Simulation summary

We ran DFT-LDA on In3Ga2P3As2 (space group Imm2, no. 44) and found that its cell volume per atom is 23.6 A^3/atom.
We ran DFT (PBE) on Ba2HfZrO6 (space group P4/mmm, no. 123) and found that its cell volume per atom is 14.9 A^3/atom.
When InGaO3 (space group R-3, no. 148) is calculated with PET-OMat-S (machine-learned potential), the cell volume per atom is 11.6 A^3/atom. In the lab, InGaO3 (P63/mmc) shows a volume of 11.42 Å³/atom (diffraction).
When Ti3CN2 (space group Immm, no. 71) is calculated with MACE-MPA-0 (machine-learned potential), the cell volume per atom is 9.7 A^3/atom.
We ran DFT (PBEsol) on BaSrZrTiO6 (space group F-43m, no. 216) and found that its cell volume per atom is 13.2 A^3/atom.
When ordered Ge0.25Si0.75 (space group P3m1, no. 156) is calculated with DFT (PBEsol), the cell volume per atom is 20.7 A^3/atom.
We ran DFT-LDA on rock-salt ScN and found that its cell volume per atom is 10.9 A^3/atom. When it is measured, the volume is 10.94 Å³/atom (diffraction).
When NiZrP2 (space group P4/nmm) is calculated with DFT (PBE), the cell volume per atom is 14.6 A^3/atom.
We ran SevenNet-0 (machine-learned potential) on Cu2InAlO4 (space group P-3m1, no. 164) and found that its cell volume per atom is 12.2 A^3/atom.
We ran DFT (PBE) on ordered Ga0.5In0.5N (space group R-3m, no. 166) and found that its cell volume per atom is 11.4 A^3/atom.
When W4Ag (space group I4/mmm, no. 139) is calculated with MACE-MPA-0 (machine-learned potential), the cell volume per atom is 16.4 A^3/atom.
When cubic AlP is calculated with PW91, the cell volume per atom is 21.2 A^3/atom.
When InGaPAs (space group P3m1, no. 156) is calculated with GFN1-xTB (tight binding), the cell volume per atom is 24.4 A^3/atom.
When WMo5 (space group P2/m, no. 10) is calculated with DFT (PBEsol), the cell volume per atom is 15.4 A^3/atom.
When Mg4AsBr3Cl2 (space group P-62m) is calculated with SCAN, the cell volume per atom is 26.2 A^3/atom.
We ran PET-OMat-S (machine-learned potential) on GeBiSbTe4 (space group P2, no. 3) and found that its cell volume per atom is 34.4 A^3/atom.
We ran PET-OMat-S (machine-learned potential) on YNiAl (space group P-62m, no. 189) and found that its cell volume per atom is 18.2 A^3/atom.
We ran EAM (force field) on FeCo4 (space group C2/m, no. 12) and found that its cell volume per atom is 11.2 A^3/atom.
We ran DFT-LDA on Ba3Sr3PbSnO2 (space group P-4m2, no. 115) and found that its cell volume per atom is 28.4 A^3/atom.
When BaSrTi2O6 (space group R3m, no. 160) is calculated with DFT (PBEsol), the cell volume per atom is 12.3 A^3/atom.
We ran PET-MAD-S 1.6 (machine-learned potential) on TaNbW2S8 (space group Cmm2, no. 35) and found that its cell volume per atom is 19.4 A^3/atom.
When Ge2SiC (space group P3m1) is calculated with DFT (PBEsol), the cell volume per atom is 15.9 A^3/atom.
When hexagonal MnFeP is calculated with MACE-MPA-0 (machine-learned potential) (remark: doubtful: it relaxed to a cell whose proportions differ from the given one's by over 8%), the cell volume per atom is 11.1 A^3/atom.
We ran DFT-LDA on cubic SrF2 and found that its cell volume per atom is 15.2 A^3/atom. In the lab, it shows a volume of 16.26 Å³/atom (diffraction).